LuGaO3 (#161) | DFT (LDA) | density 8.962 g/cm³ | mean distance to the nearest neighbour 1.974 Å | lattice constant a 5.295 Å | lattice constant c 13.40 Å | mean distance from the Lu site to its 6 nearest neighbours 2.225 Å; vs expt.: LuGaO3 (phase not stated): density 8.8 g/cm³
NaCu7O4 (#10) | DFT-PBEsol | density 5.532 g/cm³ | mean distance to the nearest neighbour 1.859 Å | lattice constant a 3.988 Å | lattice constant b 6.193 Å | lattice constant c 6.516 Å | β of the conventional cell 97.23 °
half-Heusler LuPdBi (#216) | DFT-r2SCAN | density 11.25 g/cm³ | mean distance to the nearest neighbour 2.864 Å | lattice constant a 6.615 Å | mean distance from the Pd site to its 8 nearest neighbours 2.864 Å; vs expt.: a = 6.566 Å (half-Heusler (MgAgAs type), powder, X-ray diffraction)
LiCrRu2 (Fm-3m), +0.5% biaxial strain in the (001) plane | DFT-PBE | density 8.731 g/cm³ | mean distance to the nearest neighbour 2.526 Å | shortest distance from Cr to its first shell of neighbours 2.526 Å | longest distance from Cr to its first shell of neighbours 2.526 Å | strain normal to the (001) plane -0.536 %
silver gallium oxide (#160) | DFT-PBEsol | density 6.575 g/cm³ | mean distance to the nearest neighbour 1.936 Å | lattice constant a 3.144 Å | lattice constant c 18.55 Å | mean distance from the Ag site to its 3 nearest neighbours 2.276 Å
TaPtSi4 (#38) | DFT-PBEsol | density 9.403 g/cm³ | mean distance to the nearest neighbour 2.554 Å | lattice constant a 4.335 Å | lattice constant b 3.369 Å | lattice constant c 11.81 Å | mean distance from the Ta site to its 10 nearest neighbours 2.705 Å
PbPt3S4Se4 (#10) | rVV10 | density 7.852 g/cm³ | mean distance to the nearest neighbour 2.539 Å | lattice constant a 6.570 Å | lattice constant b 3.769 Å | lattice constant c 10.56 Å | β of the conventional cell 90.96 °
HfTiSi2 (#65) | DFT-r2SCAN | density 7.353 g/cm³ | mean distance to the nearest neighbour 2.635 Å | lattice constant a 3.750 Å